## Ba9Ge4O (I4/m), uniaxial [001] strain of +1%
GGA-PBEsol results
volume: 35.1 Å³ per atom

## PdNi2CuIn2 (Cmmm)
r²SCAN results
density of states within about 0.2 eV of the Fermi level: 0.653 states/eV per atom

## BaSr3S4 (P4/mmm)
HSE06 results
remark: doubtful: it includes the strain energy of another functional's geometry
formation energy: -2.28 eV per atom

## HfSn2SiO8 (Pmm2)
r²SCAN results
formation energy: -2.52 eV per atom

## MgTaCo4Ga2 (P4/mmm), uniaxial [110] strain of +2.25%
r²SCAN results
lattice constant a: 4.191 Å
lattice constant c: 5.731 Å
density: 9.578 g/cm³
mean distance to the nearest neighbour: 2.534 Å
shortest distance from Mg to its first shell of neighbours: 2.549 Å
longest distance from Mg to its first shell of neighbours: 2.549 Å

## bismuthinite (bismuth sulfide), under 4 GPa pressure
HSE06+D3(BJ) results
computed band gap: 1.73 eV
experimental value: Bi2S3 (orthorhombic, Pnma) at ambient pressure: band gap = 1.3 eV

## Sc6AsN5 (P31m), (0001) in-plane biaxial strain of +0.5%
SOGGA results
computed smallest direct gap: 1.770 eV

## Xe (xenon) (Fm-3m), under 4 GPa pressure
LDA results
hole mass (harmonic mean over directions): 0.791 m_e

## V2MoTe6 (C2/m), +1.5% uniaxial strain along [100]
r2SCAN+D3(BJ) results
longest distance from Te to its first shell of neighbours: 2.825 Å

## Mn4CuC2As (P-6m2), constrained to the Mn4AuC2As lattice
r2SCAN+rVV10 results
magnetic moment: 1.29 μB per atom

## Zr5SnN8 (F-43m)
r²SCAN results
shear modulus (Hill average): 97.89 GPa
Young's modulus (Hill average): 254.1 GPa
elastic constant C11: 310.4 GPa
elastic constant C12: 159.2 GPa
elastic constant C44: 116.4 GPa

## TaV7 (I4/mmm)
HSE06 results
formation energy: 0.03 eV per atom

## Mn2BiSb3 (Fmm2), constrained to the Ti2BiSb3 lattice
HSE06 results
computed band gap: 0.00 eV

## Mn3N (P6322), (10-10) in-plane biaxial strain of +1.6%
r²SCAN results
lattice constant c: 4.593 Å
density: 6.282 g/cm³
mean distance to the nearest neighbour: 1.970 Å
shortest distance from N to its first shell of neighbours: 1.969 Å
longest distance from N to its first shell of neighbours: 1.986 Å
strain normal to the (10-10) plane: -0.821 %

## Fe3Co3Ni2 (Immm)
r²SCAN results
magnetic moment: 1.94 μB per atom

## murdochite-type Mg6MnO8, uniaxial [001] strain of +1%
GGA-PBEsol results
magnetic moment: 0.20 μB per atom

## BiAsTe3 (R3m)
rVV10 results
formation energy: -0.09 eV per atom

## NbAgSi2 (P4/nmm)
GGA-PBEsol results
lowest optical phonon at the zone centre (negative if imaginary): 36.05 cm⁻¹

## Mg3HgSSe3 (Pm)
GGA-PBEsol results
extinction coefficient at 193 nm: 1.658

## Mg2HgC3N6 (C2/m)
r²SCAN results
remark: doubtful
hole mass (harmonic mean over directions): 0.919 m_e

## WGaP (C2), under biaxial strain of +4.5% in the (001) plane, other dimensions fixed
MACE-MPA-0 (machine-learned potential) results
energy relative to the unstrained cell: 52.04 meV/atom
mean in-plane stress, positive in tension: 11.39 GPa

## MgIn2Te4 (magnesium indium telluride) (I422), under 4 GPa pressure
WC results
reflectance at 589 nm: 47.78 %
refractive index at 589 nm: 4.686
extinction coefficient at 589 nm: 1.887
refractive index at 193 nm: 1.227
extinction coefficient at 193 nm: 2.245

## ScPtAuCu (Pmmm)
HSE12s results
computed band gap: 0.00 eV

## hcp aluminum
AM05 results
volume: 16.2 Å³ per atom
experimental value: Al (Fm-3m): volume = 16.60 Å³/atom (diffraction)

## Mg4Pt2GaPb (P-6m2)
HSE06 results
remark: doubtful: it includes the strain energy of another functional's geometry
formation energy: -0.60 eV per atom

## Nb2SN (P63/mmc)
PET-OMat-S (machine-learned potential) results
shear modulus (Hill average): 43.81 GPa
Young's modulus (Hill average): 120.2 GPa
elastic constant C11: 177.2 GPa
elastic constant C12: 132.9 GPa
elastic constant C13: 136.8 GPa
elastic constant C33: 265.0 GPa

## Ce2O2Cl5 (Cmmm)
r2SCAN+D3(BJ)-ATM results
volume: 26.7 Å³ per atom

## ZrFeCo (Imma)
GGA-PBEsol results
remark: doubtful: it relaxed to a cell whose proportions differ from the given one's by over 8%
volume: 13.5 Å³ per atom

## MnPdSeS3 (Cm), +1.6% [010] uniaxial strain, lateral dimensions fixed
rev-vdW-DF2 results
largest spin moment on one atom: 2.677 μB
energy relative to the unstrained cell: 1.842 meV/atom
uniaxial stress, positive in tension: 2.192 GPa

## ScCr2AlO6 (R3)
HSE06 results
computed band gap: 4.45 eV

## Ga2S3 (gallium(III) sulfide) (Cm), uniaxial [001] strain of -0.8%
r²SCAN results
lattice constant a: 16.07 Å
lattice constant b: 3.678 Å
lattice constant c: 8.904 Å
density: 3.264 g/cm³
mean distance to the nearest neighbour: 2.237 Å
shortest distance from Ga to its first shell of neighbours: 2.183 Å
experimental value: unstrained Ga2S3 (Cc): density = 3.65 g/cm³ (298 K)

## Ge2PbSe2Te2 (C2/m)
rev-vdW-DF2 results
volume: 29.7 Å³ per atom